Simulation summary

Within DFT-r2SCAN, Cd4SnGe3N8 [P1] is found to have a volume per atom of 13.7 Å^3/atom. Within DFT-r2SCAN, Nb₅Sc₄CuO₂₀ [P2/c] is found to have a volume per atom of 11.4 Å^3/atom. When AlTaO4 (C2/m) is measured, the volume is 11.73 Å³/atom (diffraction). Within DFT-r2SCAN, aluminum tantalate [P4₂/n] is found to have a volume per atom of 12.8 Å^3/atom. Within r2SCAN+rVV10, IrSbS₃ [Pnma] is found to have a volume per atom of 19.7 Å^3/atom.